Computed values

orthorhombic IrSnO4 (Cmmm), under biaxial strain of +1% in the (100) plane | MACE-MPA-0 (machine-learned potential) | V/N: 12 Å³/atom
orthorhombic Ti2ZrVSi4 (Pmmm) | PET-OMAD-S (machine-learned potential) | incompressibility: 135 GPa
bcc Ti, at 2 gigapascals | r²SCAN | V/N: 17 Å³/atom [observed: Ti (Im-3m) at ambient pressure: volume 17.68 Å³/atom (298 K, diffraction)]
ZrTiN2 (P4/mmm) | GGA-PBEsol | theoretical E_gap: 0.0 eV
hexagonal BN | GFN1-xTB (tight binding) | V/N: 9 Å³/atom [observed: volume 9.04 Å³/atom (diffraction)]
monoclinic AlTaO4 (C2/c) | GGA-PBE | theoretical lowest direct bandgap: 3.377 eV
HfSn2S6, sheet | GGA-PBE | IP: 6.7 eV
tetragonal Y4Pd4GaBi (P4/m) | AM05 (remark: doubtful) | electronic density of states near the Fermi level (within about 0.2 eV): 0.580 states/eV per atom